crystal; space group; system; method; V/N [Å³/atom]; observed
ordered CsCuCdSe1.5S0.5; Cm; +0.75% uniaxial strain along [100]; PBEsol; 28.0; -
Cr3Pd4; I4/mmm; -; PBEsol; 13.1; -
CdZrO3; Pnma; at 20 GPa; r2SCAN; 11.6; -
Sr2Ta2O7; Cmc21; +1.5% uniaxial strain along [010]; r2SCAN; 14.2; unstrained Sr2Ta2O7 (Cmc21): volume = 13.84 Å³/atom (diffraction)
Ti4RuFe3; I4/mmm; at 6 GPa; r2SCAN; 12.8; -
ordered Si1.5Ge0.5C; Cm; +1.5% biaxial strain in the (001) plane; LDA; 13.1; -
Tl2LiMnH6; P-3m1; -; LDA; 10.8; -
Nb2VMo; P4/mmm; -; HSE06; 16.0; -